First-principles data

Within DFT-LDA, a 2D slab of rhombohedral TaBSe (R-3m) (N = 2 layers) (remark: doubtful) is found to have a WF of 5.00 eV.

A neutral O monovacancy in cubic Ba2YHfO6 (Fm-3m) (calculated in a cell of 40 atoms) was studied in GGA-PBEsol, where its density of states within about 0.4 eV of the Fermi energy equals 0.598 states/eV per atom.

Within r2SCAN meta-GGA, Zr substituting for W in W3Ru (Pm-3n) (1 in 24) is found to have a lattice parameter a of 4.995 Å, an average distance from the impurity site to the 14 nearest atoms of 2.932 Å and a relative variation of the volume per atom of 0.911 %.

Within r²SCAN+D4, the (10-10) hexagonal Tl3OAt surface (P6_3/mmc) (12.4 Å thick film) is found to have an E_surf of 0.19 J m-2.

Within r2SCAN meta-GGA, monoclinic ordered HfTe1.5Se2.5 (Pm) is found to have an E_f of -0.75 eV per atom.

Cu substituting for Ta in A15 Ta3Au (Pm-3n) (1 in 24) was studied in HSE06 hybrid DFT, where its density of states within about 0.4 eV of the Fermi energy equals 0.758 states/eV per atom.

Within HSE03+SOC, the (001) triclinic Sc2GeTe4 surface (P-1) (19.2 Å thick film) is found to have a calculated band gap of 0.55 eV.

the (10-10) hexagonal Mg2FeGa3 surface (P6_3/mmc) (4.5 Å thick film) was studied in DFT-LDA (remark: doubtful: it includes the strain energy of another functional's geometry), where its E_surf equals 1.10 J m-2.

Within GGA-PBEsol, the (110) surface of BaSn2O3 (C2/c) (15.0 Å film) is found to have a CBM depth below vacuum of 3.43 eV.

Hf2GeAs3 (P-4m2) was studied in optB86b-vdW, where its density of states within about 0.4 eV of the Fermi energy equals 0.314 states/eV per atom.

Within r2SCAN meta-GGA, a neutral Hf monovacancy (14-fold site) in hexagonal Hf6PtIn2 (P-62m) (calculated in a cell of 27 atoms) is found to have a density of states within about 0.4 eV of the Fermi energy of 0.855 states/eV per atom.

Within HSE06 hybrid DFT, fergusonite lanthanum niobate is found to have a lattice parameter a of 7.407 Å, a unit-cell parameter b of 11.57 Å, a lattice parameter c of 5.243 Å, a density of 5.872 g/cm^3, an average distance from each atom to its closest neighbor of 1.961 Å and a conventional unit-cell parameter β of 131.9 deg. In the lab, it shows a = 5.558, b = 11.529, c = 5.201 Å (monoclinic fergusonite, 300 K, I2/a setting, powder XRD, on the paper's own axes) and a density of 5.906 g/cm³ (monoclinic, powder, X-ray density, XRD unit cell).

Within HSE03, the (010) monoclinic ordered Mg0.5Hg0.5Se surface (Cm) (4.3 Å thick film) is found to have a CBM depth below vacuum of 3.71 eV.

The (110) surface of Zr2Pt2GaBi (I-42d) (8.9 Å film) was studied in HSE06 hybrid DFT (remark: doubtful: it includes the strain energy of another functional's geometry), where its E_surf equals 1.70 J m-2.

Within HSE12s, the (100) monoclinic Sc5AsSe5 surface (C2/m) (17.1 Å thick film) (remark: doubtful: it includes the strain energy of another functional's geometry) is found to have an E_surf of 1.32 J m-2.

monoclinic ordered Cd0.5Zn0.5O (C2/m) was studied in M06-SX, where its calculated band gap equals 1.74 eV.

Within PET-MAD-S 1.6 (machine-learned potential), the (110) surface of CaSc4Pd5 (P4/mmm) (7.0 Å film) is found to have an E_surf of 1.19 J m-2.

the (10-10) rhombohedral Y2NO surface (R-3m) (9.8 Å thick film) was studied in r²SCAN+D3(BJ), where its WF equals 3.37 eV.

Within HSE06 hybrid DFT, triclinic Ta2RhNi8 (P-1) is found to have a V/N of 11.9 A^3/atom.

Within PET-OMat-S (machine-learned potential), the (001) tetragonal ZrIr2 surface (I4_1/amd) (6.2 Å thick film) is found to have an E_surf of 2.19 J m-2.

A neutral Na monovacancy in monoclinic NaAsS2 (Cc) (calculated in a cell of 32 atoms) was studied in HSE06 hybrid DFT (remark: doubtful: the moment doesn't fit the electron count, so bands are partly filled on this k-mesh), where its calculated maximum gap around the Fermi energy equals 2.003 eV, its calculated gap between the highest occupied and lowest unoccupied levels equals 0.000 eV, its total spin magnetic moment of the cell equals 0.503 μ_B and its largest single-site spin moment (m_max) equals 0.159 μ_B. Experimentally, undoped NaAsS2 (P21/c) has a band gap of 2.23 eV.

the (100) tetragonal SrAuCuGe2 surface (I-4m2) (4.3 Å thick film) was studied in HSE06 hybrid DFT, where its WF equals 3.62 eV.

Within r2SCAN meta-GGA, the (001) cubic Al12Si surface (Im-3) (3.8 Å thick film) (remark: doubtful) is found to have a density of states within about 0.2 eV of the Fermi energy of 0.620 states/eV per atom.

Within WC, the (100) monoclinic LaAgCu surface (C2/m) (8.1 Å thick film) (remark: doubtful: it includes the strain energy of another functional's geometry) is found to have an E_surf of 1.47 J m-2.

Within r2SCAN meta-GGA, the (11-20) surface of Zn4SSe3 (P3m1) (7.9 Å film) is found to have an E_surf of 0.38 J m-2.

Within HSE06 hybrid DFT, the (100) tetragonal FrK2NbO4 surface (I-42m) (16.2 Å thick film) is found to have an E_vac − E_VBM of 6.24 eV.

A neutral Sc monovacancy (10-fold site) in monoclinic Sc2CoSi2 (C2/m) (calculated in a cell of 30 atoms) was studied in GGA-PBEsol, where its density of states within about 0.4 eV of the Fermi energy equals 0.683 states/eV per atom.

V11Mo (Immm) was studied in SevenNet-l3i5 (machine-learned potential) (remark: without LO-TO splitting), where its ω_max(Γ) equals 242 cm^-1.

monoclinic MgPd4Sb (C2/m) was studied in r2SCAN meta-GGA, where its density of states within about 0.4 eV of the Fermi energy equals 0.365 states/eV per atom.

A neutral Ga vacancy (site 1 of 4) in Ga4AlP5 (R3m) (40-atom cell) was studied in GGA-PBEsol (remark: doubtful: the moment doesn't fit the electron count, so bands are partly filled on this k-mesh), where its total spin magnetic moment of the cell equals 0.639 μ_B and its largest single-site spin moment (m_max) equals 0.137 μ_B.

A (010)-cut slab of HfAuN (thickness ≈ 10 Å, indices referred to the ordered cell, Cu substituted for the outermost Au) was studied in r2SCAN meta-GGA (remark: doubtful), where its density of states within about 0.2 eV of the Fermi energy equals 0.332 states/eV per atom.

The (010) surface of Ba3Al2GeSi (Imm2) (12.5 Å film) was studied in HSE06 hybrid DFT (remark: doubtful: it includes the strain energy of another functional's geometry), where its E_surf equals 0.78 J m-2.